Compound & Symmetry & measured & Theory & Remark & top zone-centre optical mode [1/cm] \\
\hline
Ba$_4$H$_4$ICl$_3$ & P4mm, no. 99 & - & r²SCAN+rVV10 & without LO-TO splitting & 992 \\
TiOCl$_2$ & Imm2, no. 44 & - & r²SCAN+D4 & without LO-TO splitting & 715 \\
TiSiO$_4$ & I$\bar{4}$, no. 82 & - & r2SCAN meta-GGA & without LO-TO splitting & 1081 \\
SrCO3 & Ama2 & SrCO3 (Pnma): highest zone-centre phonon = 1546 cm⁻¹ (298 K, Raman spectroscopy) & r2SCAN meta-GGA & without LO-TO splitting & 1547 \\
K$_2$Zn$_3$O$_4$ & C2/c, no. 15 & - & r2SCAN meta-GGA & without LO-TO splitting & 640 \\
orthorhombic PrGaO$_3$ & - & - & r2SCAN meta-GGA & without LO-TO splitting & 701 \\
PbBeGeO4 & Cm & - & r2SCAN meta-GGA & without LO-TO splitting & 853 \\
V$_2$O$_5$ & P2$_1$2$_1$2$_1$, no. 19 & V2O5 (Pmmn): highest zone-centre phonon = 992 cm⁻¹ (Raman spectroscopy) & r2SCAN meta-GGA & without LO-TO splitting & 1041 \\
NaSeO$_2$F & Cc, no. 9 & - & r2SCAN meta-GGA & without LO-TO splitting & 906 \\
KAlSiO$_4$ & I$\bar{4}$, no. 82 & - & r2SCAN meta-GGA & without LO-TO splitting & 1028 \\
K2PtBr4 & P4/mmm & highest zone-centre phonon = 232 cm⁻¹ (powder, far-infrared transmission) & r²SCAN+rVV10 & without LO-TO splitting & 228 \\
KBeF3 & Cmc21 & - & r²SCAN+rVV10 & without LO-TO splitting & 941 \\
Sn2SBr2 & P-3m1 & - & r²SCAN+rVV10 & without LO-TO splitting & 212 \\
Ba$_4$P$_2$O & I4mm, no. 107 & - & r²SCAN+rVV10 & without LO-TO splitting & 274 \\
KCl$_2$F & P$\bar{6}$m2, no. 187 & - & HSE06 hybrid DFT & without LO-TO splitting & 499 \\
Cs$_2$NaNbS$_4$ & I$\bar{4}$2m, no. 121 & - & r²SCAN+rVV10 & without LO-TO splitting & 421 \\
RbB$_2$F$_7$ & Pc, no. 7 & - & r²SCAN+rVV10 & without LO-TO splitting & 1304 \\
DyOBr & P4/nmm, no. 129 & - & r²SCAN+D4 & without LO-TO splitting & 557 \\
Cs3SrCl5 & Cm & - & GGA-PBEsol & without LO-TO splitting & 183 \\
LiScMo$_2$O$_8$ & P$\bar{3}$m1, no. 164 & - & r2SCAN meta-GGA & without LO-TO splitting & 1000 \\
KIO$_3$ & Cm, no. 8 & - & r2SCAN meta-GGA & without LO-TO splitting & 798 \\
sodium cerium selenide (Na2CeSe3) & Cmmm & - & r²SCAN+rVV10 & without LO-TO splitting & 203 \\
NaGa(SO$_4$)$_2$ & C2/m, no. 12 & - & r2SCAN meta-GGA & without LO-TO splitting & 1315 \\
Cs$_2$Pb$_2$Si$_3$O$_9$ & R3, no. 146 & - & r2SCAN meta-GGA & without LO-TO splitting & 995 \\